1. Sc6Zn6SnPb2 (C2/m), at 6 GPa: DFT-PBEsol density of states within about 0.4 eV of the Fermi energy 0.715 states/eV per atom
2. La4PdCuZn2 (P-6m2): optB88-vdW density of states within about 0.2 eV of the Fermi energy 1.173 states/eV per atom
3. Cu$_{2}$Pt (P$\bar{3}$m1): DFT-r2SCAN θ$_{D}$^el 321.6 K
4. manganese monoboride (Cmcm), +3% biaxial strain in the (001) plane: DFT-HSE06 net magnetization 1.34 Bohr magnetons per atom [experiment: unstrained MnB (Cmcm): saturation moment per atom 0.77 μB (10 K, vibrating-sample magnetometry)]